DFT results

Formula  Symmetry  System  Method  Remark  Result
Pb$_{8}$Te  I4/mmm  -  r2SCAN+rVV10  -  magnetization M 0.00 μ_B/atom
Br$_{3}$RbSn  Pnma  -  HSE06  -  mean atomic volume 37.8 Å³ per atom
As$_{4}$Ge$_{3}$  P$\bar{4}$3m  -  the study of doping limits (r2SCAN, against HSE06's band edges)  -  n-type doping limit below the conduction band minimum -0.69 eV; p-type Fermi-level pinning energy above the valence-band maximum -0.10 eV; lower of the two doping limits, each measured into the gap from its band edge -0.69 eV
Mg$_{8}$N$_{12}$NbTa$_{3}$  P1  -  r²SCAN  -  ΔH$_{f}$ -1.30 eV atom⁻¹
CuH$_{2}$O$_{8}$S$_{2}$  P2$_{1}$/c  -  r2SCAN+U+rVV10  -  ρ$_{calc}$ 3.08 g/cm3
Ce$_{2}$Cu$_{3}$N$_{6}$O$_{6}$Sr$_{10}$  Immm  -  r²SCAN  -  ΔH$_{f}$ -1.79 eV atom⁻¹
Eu$_{3}$O$_{9}$Sc$_{4}$  R3  -  r²SCAN  -  mean atomic volume 13.5 Å³ per atom
I$_{36}$O$_{14}$Pb$_{19}$RuTi$_{6}$  P3  -  r²SCAN  -  magnetization M 0.00 μ_B/atom
Ti3V2W(PO4)6  R3  neutral W vacancy  r2SCAN+U  -  net magnetic moment of the vacancy supercell relative to the pristine supercell -4 μB
CaLa$_{2}$O$_{12}$W$_{2}$Y$_{2}$(11$\bar{2}$) surface  C2/m  -  r²SCAN  -  IP 4.61 eV
Cu$_{3}$Li$_{2}$Ti$_{4}$  I4/mmm  -  r2SCAN+rVV10  -  K$_{0}$ 54 GPa
KGd3O2NBr3  Fmmm  -  PBEsol ΔSCF, scaled to measurement  -  estimated energy of the first Ce³⁺ 4f–5d absorption band 2.50 eV
SSeSn  Pmn2$_{1}$  -  r²SCAN  -  ρ$_{calc}$ 4.85 g/cm3; cohesive energy 3.37 eV atom⁻¹
B$_{2}$InKN$_{2}$  P$\bar{3}$m1  -  r²SCAN  -  ρ$_{calc}$ 2.59 g/cm3; formation energy with respect to competing phases 15 meV/atom; cohesive energy 5.19 eV atom⁻¹; N(E$_{F}$) 0.13 per eV per atom
Cu$_{3}$HRh  P3m1  -  r²SCAN  -  mean atomic volume 10.3 Å³ per atom
GeNbSb  P4/nmm  -  r²SCAN  -  ρ$_{calc}$ 8.31 g/cm3; formation energy with respect to competing phases -47 meV/atom
Ca$_{2}$KNi$_{2}$P$_{4}$Ru$_{4}$Si$_{2}$  I4/mmm  -  r²SCAN  -  mean atomic volume 17.1 Å³ per atom
Li11Mg2Ga5Al6O24  C2/m  -  r²SCAN  -  shear modulus G 105 GPa; elastic modulus 256 GPa
C$_{4}$Ge$_{4}$Nb$_{2}$Ta$_{5}$  P2/m  -  r²SCAN  -  ΔH$_{f}$ -0.48 eV atom⁻¹
RhSe$_{3}$Y$_{4}$(100) surface  I$\bar{4}$3m  -  r²SCAN  -  work function φ 3.14 eV
Hf$_{2}$NiRuSb$_{2}$  I$\bar{4}$2d  -  HSE06  -  calculated minimum direct band gap 1.10 eV; calculated band-gap energy (incl. SOC) 0.77 eV
SiZr$_{2}$(111) surface  I4/mcm  -  r2SCAN+rVV10  -  work function φ 3.74 eV
NOSr$_{4}$(111) surface  P2/m  -  PET-MAD, on structures that it relaxed and DFT didn't  on (111), N next to Sr, H to N  machine-learned force field (MLFF) energy of side-by-side NH$_{3}$ dissociation products at MLFF-optimized geometries -1.62 eV
Al$_{4}$B$_{9}$Sc$_{6}$  P$\bar{3}$m1  -  r²SCAN  -  shear modulus G 95 GPa; elastic modulus 228 GPa